Simulation summary

Within DFT (r2SCAN), the amorphous SiO2–Pt3Ni interface (remark: a learned potential made the glass) is found to have an effective work function of 4.98 eV, a work function of the parted electrode of 5.35 eV and a unrelaxed work of separation of 0.484 J/m².

Within DFT (PBEsol), GaHfN3Zn (Cc) is found to have a volume of 12.6 Å³ per atom.

Within r2SCAN+rVV10 with HSE06 band edges, Fm-3m CsF(100) on Cmce LaOS(201) is found to have a valence offset (film less substrate) of -3.30 eV and a conduction offset (film less substrate) of 1.54 eV.

In the lab, O3Te (R-3c) shows a band gap of 3.1 eV (reanalysis of a published diffuse reflectance spectrum). Within DD-RSH-CAM with spin-orbit coupling, O3Te (Pnma) is found to have a calculated band gap of 4.16 eV.

Within r2SCAN+rVV10 with HSE06 band edges, cubic GeTe(110)/zircon-type ZrSiO4(100) is found to have a valence offset (film less substrate) of 4.52 eV and a conduction offset (film less substrate) of -1.69 eV.

Within r2SCAN+rVV10, the cubic KCl(100)/cubic CdTe(100) interface, lattice match 2 is found to have a work of separation of 0.311 J/m², a shortest distance across of 2.77 Å and an interface dipole of -1.24 eV.

Within r2SCAN+rVV10, the fcc Ag(110)/chalcopyrite CuAlTe2(110) interface (remark: this method failed a lab check: work of separation) is found to have a work of separation of 1.00 J/m².

the Al0.5Ga0.5As0.75P0.25/Al0.3125Ga0.6875P0.6875Sb0.3125 heterojunction (substrate: GaAs(001)) was studied in HSE06 + SOC, where its electron barrier from the first layer into the second equals 0.0164 eV, its hole barrier from the first layer into the second equals -0.411 eV, its calculated first layer's gap equals 1.90 eV and its calculated second layer's gap equals 1.50 eV.